Computed values

| Formula | Space group | System | Theory | Remark | Result | expt. |
|---|---|---|---|---|---|---|
| BaTb2NiO5 | Immm | - | r²SCAN+U | - | shear modulus of elasticity 76 GPa; Young's modulus 193 GPa | - |
| BiNbO4 | Pbcn | - | DD-r²SCANH with spin-orbit coupling | - | DD-r²SCANH E$_{g}$(min. direct) − E$_{g}$(fundamental) 0.11 eV | - |
| BeCdGe$_{2}$P$_{4}$(110) surface | I-4 | - | DD-RSH-CAM, as a correction to r²SCAN | from the mean of two faces 0.4 eV apart | E$_{vac}$ − E$_{VBM}$ (DD-RSH-CAM) 5.63 eV; E$_{vac}$ − E$_{CBM}$ (DD-RSH-CAM) 3.89 eV | - |
| Nd$_{8}$BiCr$_{7}$O$_{24}$ | P-1 | - | r²SCAN+U | - | K$_{0}$ 183 GPa | - |
| YBiO3 | R3c | - | QSGW with the vertex | - | quasiparticle band gap from QSGW including vertex corrections 5.45 eV; lowest direct QP bandgap (QSGW incl. vertex correction) 5.72 eV | YBiO3 (defective fluorite-type cubic, Fm-3m): smallest direct gap = 3.6 eV (film, spectroscopic ellipsometry and optical transmission) |
| stage-1 rubidium graphite | - | - | DFT-r2SCAN | - | volume per atom 13.3 A^3/atom | - |
| SrZnIn$_{3}$ | I4mm | - | DFT-r2SCAN | - | K$_{0}$ 47 GPa | - |
| LaPd$_{12}$ | I4/mmm | - | DFT-r2SCAN | - | volume per atom 16.6 A^3/atom | - |
| MoRu3 | P-6m2 | interstitial Ne | DFT-r2SCAN | - | binding energy of a single interstitial Ne atom -8.41 eV; relaxation volume of one Ne interstitial 16.4 Å^3; change in total magnetization of the cell upon insertion of one Ne atom 0.00 μB | - |
| InAsS$_{4}$ | I-4 | $\mathrm{Br_{S}}$ center | the study of a defect (r²SCAN+rVV10, against HSE06's band edges) | - | defect formation energy E$_{f}$ (E$_{F}$ at midgap, most favorable chemical potentials) 1.33 eV | - |
| Zr$_{5}$Pb$_{3}$(11-20) surface | P6$_{3}$/mcm | - | r²SCAN+rVV10 | - | E$_{vac}$ − E$_{F}$ 4.45 eV | - |
| LaCdO | P4/nmm | neutral O vacancy, O-rich | DFT-r2SCAN | - | defect formation enthalpy ΔH$_{f}$ 6.43 eV | - |
| TlCu$_{4}$S$_{3}$ | P4/mmm | - | DFT-r2SCAN | - | computed band gap 0.00 eV | - |
| Hf$_{6}$IrN$_{4}$ | Cmcm | - | DFT-r2SCAN | - | total magnetic moment per atom 0.00 μB per atom | - |
| dolomite-type SrSn(BO3)2 | R-3 | - | DFT-r2SCAN | - | vertical energy gap from the conduction band edge to the next band up 2.84 eV; minimum energy spacing between the highest and second-highest valence bands near the band edge 0.08 eV; lowest hole effective mass in any crystal direction 2.90 mₑ; effective hole mass m$_{h}$* along the direction of largest mass 9.20 mₑ; magnitude of the exchange splitting of the valence band edge 0.00 eV; vertical energy spacing from the valence band edge to the next band below 0.34 eV | - |
| YFe$_{10}$Si$_{2}$ | Immm | - | DFT-r2SCAN | - | total magnetic moment per atom 1.86 μB per atom | YFe10Si2 (ThMn12 type, I4/mmm): saturation moment per atom = 1.082 μB (77 K) |
| Rb2PtAs2 | Cmcm | - | a learned potential, on slabs that it relaxed and DFT didn't | - | ⟨γ⟩_Wulff (MLIP-relaxed slabs, not DFT-relaxed) 0.37 J/m2; relative area of the predominant {hkl} family on the equilibrium crystal shape (ECS), from MLIP-optimized slabs without DFT reoptimization 39 %; Wulff shape flatness (MLIP-relaxed slabs, no DFT relaxation) 1; elongation of the equilibrium crystal shape from slabs relaxed with a machine-learned potential rather than DFT 2.171; Wulff particle sphericity Ψ (surface slabs relaxed by a machine-learning force field, not DFT) 0.85 | - |
| potassium thioantimonate | Cmc2$_{1}$ | - | a fit to the RPA's screening (on r²SCAN's bands) | - | screening wave vector 1.21 Å⁻¹ | - |
| Zr$_{2}$Ge(103) surface | I4/mcm | - | DFT-r2SCAN | - | E$_{vac}$ − E$_{F}$ 3.59 eV | - |
| Sc$_{2}$SiSe | I4$_{1}$/amd | - | r²SCAN+rVV10 | - | ρ$_{calc}$ 4.02 g/cc; E$_{hull}$ (compound itself excluded from the hull) 55 meV/atom; E$_{coh}$ per atom 5.33 eV atom⁻¹; Fermi-level density of states 0.16 per eV per atom | - |
| WAlGe | P3$_{2}$12 | - | r²SCAN+rVV10 | - | degree of elongation of the equilibrium particle shape 1.12; degree of flatness of the equilibrium particle shape 1; mean specific surface energy of the Wulff polyhedron 2.229 J/m2; formation energy E$_{f}$ of 5 nm NPs 0.170 eV atom⁻¹; sphericity of the Wulff shape 0.96 | - |
| Sr$_{2}$Al$_{2}$O$_{5}$ | Ima2 | $\mathrm{Ni_{i}}$ center | the study of a defect (r²SCAN, against HSE06's band edges) | - | defect formation energy E$_{f}$ (E$_{F}$ at midgap, most favorable chemical potentials) 2.83 eV; interstitial formation energy at mid-gap (elemental reference) 2.83 eV | - |
| Cs$_{3}$AcF$_{6}$ | P2$_{1}$/c | - | DFT-r2SCAN | - | hole polaron level depth (ε$_{pol}$ − E$_{VBM}$) 4.72 eV; self-trapping energy of the hole polaron 1.70 eV; hole hopping activation energy E$_{a}$ 0.233 eV | - |
| Ca$_{2}$AuSi$_{3}$ | Fmmm | - | DFT-r2SCAN | - | ρ$_{calc}$ 4.71 g/cc; E$_{hull}$ (compound itself excluded from the hull) -75 meV/atom; E$_{coh}$ per atom 4.29 eV atom⁻¹; Fermi-level density of states 0.12 per eV per atom | - |